{"compound": "Ta3VS10", "space_group": "P4mm, no. 99", "system": "at 4 gigapascals", "method": "vdW-DF-cx", "net spin moment [Bohr magnetons per atom]": 0.02}
{"compound": "ordered Al0.5In0.5", "space_group": "P4/mmm, no. 123", "system": "+3% [001] uniaxial strain", "method": "PET-OMat-S (machine-learned potential)", "remark": "doubtful: it relaxed to a cell whose proportions differ from the given one's by over 8%", "softest optical mode frequency at q = 0 (negative if unstable) [1/cm]": 71.41}
{"compound": "ScGe2SbTe5", "space_group": "P3m1, no. 156", "method": "rVV10", "cell volume per atom [Å³/atom]": 30.5}
{"compound": "carbon", "system": "free-standing 2D crystal, uniaxially strained by +3% along a shortest lattice vector", "method": "LDA", "softest optical mode frequency at q = 0 (negative if unstable) [1/cm]": 895.0}
{"compound": "AuCu2AsSe3S", "space_group": "Cm, no. 8", "system": "+3% strain along the [001] axis, no transverse cell relaxation", "method": "GGA-PBE", "mean nearest-neighbour distance [Å]": 2.394, "minimum first-shell distance around S [Å]": 2.291, "longest S bond length in the first coordination shell [Å]": 2.523}
{"compound": "CdCl2-type nickel chloride", "method": "LDA", "cell volume per atom [Å³/atom]": 18.0, "experimental value": "volume 20.31 Å³/atom (diffraction)"}
{"compound": "Hf4Al2CN", "space_group": "P-3m1", "system": "+1% biaxial strain in the (0001) plane", "method": "GGA-PBEsol", "relative change in the (0001) interplanar spacing [%]": -0.789}
{"compound": "TlAlPAs", "space_group": "R3m, no. 160", "method": "LDA", "mass per unit volume [g/cm3]": 5.794, "mean nearest-neighbour distance [Å]": 2.466, "lattice constant a [Å]": 4.078, "unit-cell parameter c [Å]": 20.13, "⟨d_NN⟩ (Tl site, 4-fold coordination) [Å]": 2.582}